{"compound": "3R β-In2Se3", "method": "r2SCAN+rVV10", "remark": "doubtful: it includes the strain energy of another functional's geometry", "formation energy [eV per atom]": -0.65, "experimental value": "In2Se3 (phase not stated): formation enthalpy -82 kcal/mol (298 K)"}
{"compound": "Ti2WAl9", "space_group": "P4/mmm", "system": "-2.4% uniaxial strain along [001]", "method": "DFT (PBEsol)", "lattice constant a [Å]": 3.993, "lattice constant c [Å]": 11.41, "density [g/cm³]": 4.768, "mean distance to the nearest neighbour [Å]": 2.738, "shortest distance from Al to its first shell of neighbours [Å]": 2.710, "longest distance from Al to its first shell of neighbours [Å]": 2.824}
{"compound": "Fe3Ga", "space_group": "I4/mmm", "method": "DFT (PBEsol)", "remark": "not the ground state", "volume [Å³ per atom]": 11.4, "experimental value": "Fe3Ga (Pm-3m): volume 12.45 Å³/atom (diffraction)"}
{"compound": "Li2CuO2", "space_group": "Immm", "method": "PBE+D3(BJ)", "magnetic moment [μB per atom]": 0.20, "experimental value": "saturation moment per atom 0.198 μB (single crystal, in a saturating field, 1.45 K, pulsed-field magnetization to 60 T)"}
{"compound": "InAl5N6", "space_group": "P3m1", "system": "at the lattice parameters of InGa5N6", "method": "r2SCAN meta-GGA", "calculated band gap [eV]": 1.67}
{"compound": "RbBr", "space_group": "Pm-3m", "system": "strained +4.5% in shear between [001] and [110]", "method": "DFT-LDA", "lowest optical phonon at the zone centre (negative if imaginary) [cm⁻¹]": 77.06, "mean electronic relative permittivity": 3.172, "long-wavelength refractive index (mean over directions)": 1.781, "experimental value": "unstrained RbBr (Fm-3m): electronic permittivity 2.34, refractive index 1.6 (at 351 nm)"}
{"compound": "CoMn", "space_group": "P-6m2", "method": "DFT (PBEsol)", "volume [Å³ per atom]": 10.0}
{"compound": "AgAlO2", "space_group": "P6_3/mmc", "method": "PBE0@PBE", "calculated band gap [eV]": 3.60, "experimental value": "AgAlO2 (orthorhombic β, Pna21): band gap 2.95 eV"}
{"compound": "NaCuO", "space_group": "I4/mmm", "system": "(001) plane strained biaxially by +1%", "method": "DFT (PBEsol)", "strain normal to the (001) plane [%]": -0.530}
{"compound": "MgCdAl4O8", "space_group": "F-43m", "method": "r2SCAN meta-GGA", "electron effective mass [electron masses]": 0.37}
{"compound": "MoSeTe", "system": "sheet", "method": "DFT (PBE)", "lattice constant a [Å]": 3.309, "lattice constant b [Å]": 6.316, "mean distance to the nearest neighbour [Å]": 2.617, "height between the outermost atoms [Å]": 3.725}
{"compound": "In3GaSe2S2", "space_group": "R3m", "method": "MACE-MPA-0+D3(BJ) (machine-learned potential)", "bulk modulus [GPa]": 30}
{"compound": "wurtzite AlN", "system": "+1% axial strain in the [1-100] direction", "method": "DFT (PBEsol)", "energy relative to the unstrained cell [meV/atom]": 0.999, "uniaxial stress, positive in tension [GPa]": 3.167}
{"compound": "HMnO2", "space_group": "I4/m", "method": "r2SCAN meta-GGA", "volume [Å³ per atom]": 10.9, "experimental value": "HMnO2 (Pnma): volume 8.72 Å³/atom (diffraction)"}
{"compound": "BaSrTi2O6", "space_group": "Amm2", "system": "-0.5% axial strain in the [100] direction", "method": "rigid-ion Morse (force field)", "remark": "doubtful", "energy relative to the unstrained cell [meV/atom]": 0.127, "uniaxial stress, positive in tension [GPa]": -0.709}
{"compound": "MnNi4Co5", "space_group": "P3m1", "system": "+3% axial strain in the [1-100] direction", "method": "DFT (PBEsol)", "volume [Å³ per atom]": 10.5}
{"compound": "SiO2", "space_group": "Pna2_1", "system": "-0.8% axial strain in the [001] direction", "method": "non-SCC DFTB (tight binding)", "energy relative to the unstrained cell [meV/atom]": 0.205, "uniaxial stress, positive in tension [GPa]": -0.585}
{"compound": "Sn2SSe3", "space_group": "P-6m2", "system": "at the lattice parameters of W2SSe3", "method": "optB88-vdW", "density of states within about 0.4 eV of the Fermi level [states/eV per atom]": 0.515}
{"compound": "Nb2SnO6", "space_group": "P-3m1", "system": "at p = 4 GPa", "method": "DFT (PBEsol)", "remark": "doubtful", "electron effective mass [electron masses]": 1.52}
{"compound": "CdZnSeTe", "space_group": "Pmm2", "system": "+2% biaxial strain in the (001) plane", "method": "rev-vdW-DF2", "remark": "without LO-TO splitting", "highest zone-center phonon [cm⁻¹]": 197}
{"compound": "TiFe", "space_group": "Pm-3m", "system": "(001) plane strained biaxially by +3.6%", "method": "DFT (PBEsol)", "remark": "without LO-TO splitting", "highest zone-center phonon [cm⁻¹]": 221}
{"compound": "Sr2CuWS6", "space_group": "Fm-3m", "method": "DFT (PBE)", "lattice constant a [Å]": 9.543, "density [g/cm³]": 4.700, "mean distance to the nearest neighbour [Å]": 2.578}
{"compound": "ZrWSe2Te2", "space_group": "P3m1", "method": "r2SCAN+rVV10", "remark": "doubtful: it includes the strain energy of another functional's geometry", "formation energy [eV per atom]": -0.65}
{"compound": "Ta4VN5", "space_group": "P-6m2", "method": "DFT (PBEsol)", "volume [Å³ per atom]": 10.2}